Calculated properties

Fe2OCl2 (#70) | r²SCAN+U | largest local moment: 3.35 μ_B | saturation magnetic polarisation Js: 0.00 T | energy advantage of parallel spin alignment over the best alternative arrangement: -49.8 meV per magnetic atom
sodium iodate (#160) | r²SCAN+rVV10 | net magnetic moment μ: 0.00 Bohr magnetons per atom
RbGa3S5 (I212121), species: O2, start: crystal | DFT (PBE) | first-step O2 uptake by mass: 22.9 %
NaAgTe (#62) | HSE06 hybrid DFT | calculated minimum direct energy gap: 1.20 eV
Ca2ThI6 (#164) | HSE06 hybrid DFT | calculated minimum direct energy gap: 0.83 eV
V3OS (Cmcm) | DFT (PBE) | K0: 216 GPa
ScNiP (#187) | r2SCAN meta-GGA | mean atomic volume: 14.8 Å³ per atom
CuFeO(PO4) (#15) | r²SCAN+rVV10 | formation enthalpy: -1.80 eV per atom
Cs2PtSb2 (Cmmm) | r2SCAN meta-GGA | calculated density: 5.95 g cm⁻³ | decomposition energy ΔEd (compound minus competing phases): 38 meV/atom | cohesive energy: 3.01 eV per atom | N(EF): 0.36 per eV per atom
NaSnAs (#186) | rev-vdW-DF2 | mean atomic volume: 27.5 Å³ per atom
chalcopyrite lithium aluminum telluride | DD-r²SCANH with spin-orbit coupling | calculated VBM–CBM gap: 3.36 eV
K4Na3Tl2Lu9O18 (C2/m) | r²SCANh | calculated Eg (with SOC): 3.76 eV | calculated density: 7.85 g cm⁻³ | decomposition energy ΔEd (compound minus competing phases): 31 meV/atom
spinel MgTi2S4 | r2SCAN meta-GGA (remark: the magnetic order is undecided) | largest local moment: 0.80 μ_B | saturation magnetic polarisation Js: 0.17 T | Fermi-level spin polarization magnitude: 100 % | energy advantage of parallel spin alignment over the best alternative arrangement: 2 meV per magnetic atom
ullmannite-type NiSbSe | DFT (PBE) | K0: 90 GPa
Pd6In2B (#164) | r2SCAN meta-GGA | formation enthalpy: -0.50 eV per atom
YRhTe (#216) | HSE06 hybrid DFT | calculated VBM–CBM gap: 0.88 eV
YBiSe3 (#11) | r²SCAN+rVV10 | mean atomic volume: 29.0 Å³ per atom
Mn3O4 (I41/amd) | r²SCAN+U+rVV10 | max. AM spin splitting: 0.20 eV | mean altermagnetic spin-splitting energy ⟨ΔE⟩: 0.039 eV | E(lowest non-altermagnetic order) − E(lowest altermagnetic order): 4.1 meV per magnetic atom
ThTa2N4 (#63) | r2SCAN meta-GGA | calculated density: 12.52 g cm⁻³ | decomposition energy ΔEd (compound minus competing phases): 106 meV/atom | cohesive energy: 7.36 eV per atom | N(EF): 0.19 per eV per atom
HgMoF6 (R-3) | r²SCAN+U | net magnetic moment μ: 0.00 Bohr magnetons per atom
Mg3CuB4 (#187) | r2SCAN meta-GGA | calculated density: 3.29 g cm⁻³ | cohesive energy: 4.31 eV per atom | N(EF): 0.22 per eV per atom
Si9P4H18 (#146) | r2SCAN meta-GGA | mean atomic volume: 32.0 Å³ per atom
lithium pertechnetate (#186) | DFT (PBE) | calculated density: 1.83 g cm⁻³ | decomposition energy ΔEd (compound minus competing phases): -192 meV/atom | cohesive energy: 5.24 eV per atom
FeO (P-1) | r²SCAN+U | mean atomic volume: 10.3 Å³ per atom [measured: FeO (R-3m): volume 10.07 Å³/atom (8 K, diffraction)]